First-principles data

As measured, WSe2 (P63/mmc) has a = 3.289, c = 12.988 Å. 2H-WSe2 (space group P63/mmc) was studied in DFT (PBEsol), where its a equals 3.271 Å and its unit cell dimension c equals 13.224 Å.
Measurements on Pd3P2S8 (P-3m1) find a = 6.836, c = 7.239 Å (diffraction). Within B3LYP, Pd3P2S8 (space group P-3m1) is found to have an a of 7.451 Å and a unit cell dimension c of 7.995 Å.
Experiment gives BaSnS2 (P21/c) a = 6.092, b = 12.162, c = 6.246 Å (monoclinic, P21/c setting, powder XRD, on the paper's own axes). Within vdW-DF-cx, BaSnS2 (space group P21/c) is found to have an a of 6.066 Å, a b lattice parameter of 12.011 Å, a unit cell dimension c of 6.210 Å and a unit-cell angle β of 97.40 deg.
As measured, LaCuOS (P4/nmm) has a = 3.993, c = 8.553 Å (ZrCuSiAs type). LaCuOS (space group P4/nmm) was studied in DFT (PBE), where its a equals 3.997 Å and its unit cell dimension c equals 8.560 Å.
In experiments on TbMnO3 (Pnma), a = 5.293, b = 5.838, c = 7.403 Å (orthorhombic distorted perovskite, 300 K, Pbnm setting, diffraction, on the paper's own axes). Within LAK, TbMnO3 (space group Pnma) is found to have an a of 5.879 Å, a b lattice parameter of 7.468 Å and a unit cell dimension c of 5.343 Å.
As measured, Cu2ZnSiS4 (Pmn21) has a = 7.437, b = 6.4, c = 6.139 Å (296 K, diffraction, on the paper's own axes). Cu2ZnSiS4 (space group Pmn21) was studied in HSE06 hybrid DFT, where its a equals 7.358 Å, its b lattice parameter equals 6.480 Å and its unit cell dimension c equals 6.151 Å.
Experiment gives ZrAl3 (I4/mmm) a = 4.011, c = 17.32 Å (ZrAl3 type (DO23)). D023 ZrAl3 (space group I4/mmm) was studied in DFT (PBEsol), where its a equals 3.985 Å and its unit cell dimension c equals 17.180 Å.
Experiment gives UN (Fm-3m) a = 4.89 Å (rocksalt, 300 K). Within DFT (PBE), UN (space group Fm-3m) is found to have an a of 4.863 Å.
When CdTeO3 (Pnma) is measured, a = 7.458, b = 14.522, c = 11.046 Å (293 K, diffraction, on the paper's own axes). β-CdTeO3 was studied in revTPSS, where its a equals 7.396 Å, its b lattice parameter equals 14.563 Å and its unit cell dimension c equals 11.077 Å.
Experiment gives ZnCr2Se4 (Fd-3m) a = 10.494 Å (spinel). Within HSE06+D3, ZnCr2Se4 (space group Fd-3m) (remark: D3 may have made this false) is found to have an a of 10.379 Å.
Sr2YNbO6 (space group P21/c) was studied in B3LYP, where its a equals 5.838 Å, its b lattice parameter equals 5.928 Å, its unit cell dimension c equals 10.130 Å and its unit-cell angle β equals 125.00 deg.
When NaVSi2O6 (C2/c) is measured, a = 9.634, b = 8.741, c = 5.296 Å (on the paper's own axes). natalyite (NaVSi2O6) was studied in revPBE, where its a equals 9.861 Å, its b lattice parameter equals 8.872 Å, its unit cell dimension c equals 5.394 Å and its unit-cell angle β equals 106.72 deg.
In experiments on Ta4AlC3 (P63/mmc), a = 3.09, c = 23.7 Å (β). Within r2SCAN meta-GGA, Ta4AlC3 (space group P63/mmc) is found to have an a of 3.087 Å and a unit cell dimension c of 24.627 Å.
As measured, CuSe (P63/mmc) has a = 3.94, c = 17.26 Å (hexagonal). Within r2SCAN meta-GGA, klockmannite CuSe (space group P63/mmc) is found to have an a of 3.984 Å and a unit cell dimension c of 17.338 Å.
Within B3LYP, CeMoO4Cl (space group Pc) is found to have an a of 9.723 Å, a b lattice parameter of 5.960 Å, a unit cell dimension c of 7.987 Å and a unit-cell angle β of 90.01 deg.
As measured, NaIO4 (I41/a) has a = 5.32, c = 11.93 Å (scheelite type). scheelite-type NaIO4 (space group I41/a) was studied in PBE0, where its a equals 5.374 Å and its unit cell dimension c equals 11.960 Å.
BaIn2O4 (space group P21/c) was studied in r2SCAN0, where its a equals 10.356 Å, its b lattice parameter equals 5.803 Å, its unit cell dimension c equals 14.383 Å and its unit-cell angle β equals 110.19 deg.
In experiments on Sn (Fd-3m), a = 6.489 Å (alpha). Within SCAN, alpha-Sn (space group Fd-3m) is found to have an a of 6.544 Å.
In4(P2S6)3 (space group P21/c) was studied in vdW-DF3-opt2, where its a equals 6.788 Å, its b lattice parameter equals 10.552 Å, its unit cell dimension c equals 18.253 Å and its unit-cell angle β equals 107.52 deg.
Experimentally, Cr7C3 (Pnma) has a = 4.526, b = 7.01, c = 12.142 Å (diffraction, on the paper's own axes). orthorhombic Cr7C3 was studied in rVV10, where its a equals 4.528 Å, its b lattice parameter equals 6.942 Å and its unit cell dimension c equals 12.134 Å.
In experiments on YCu (Pm-3m), a = 3.476 Å (CsCl type, 298 K). Within r2SCAN+rVV10, YCu (space group Pm-3m) is found to have an a of 3.448 Å.
Experiment gives SnP2S6 (R3) a = 5.999, c = 19.424 Å (layered rhombohedral R3, hexagonal setting). Within PBE0, SnP2S6 (space group R3) is found to have an a of 6.066 Å and a unit cell dimension c of 22.094 Å.
Measurements on AlCl3 (C2/m) find a = 5.914, b = 10.234, c = 6.148 Å (diffraction structure refinement, on the paper's own axes). Within rev-vdW-DF2, AlCl3 (space group C2/m) is found to have an a of 5.946 Å, a b lattice parameter of 10.291 Å, a unit cell dimension c of 6.129 Å and a unit-cell angle β of 108.42 deg.
As measured, SrAuSi3 (I4mm) has a = 4.409, c = 9.947 Å. Within vdW-DF3-opt2, SrAuSi3 (space group I4mm) is found to have an a of 4.441 Å and a unit cell dimension c of 9.836 Å.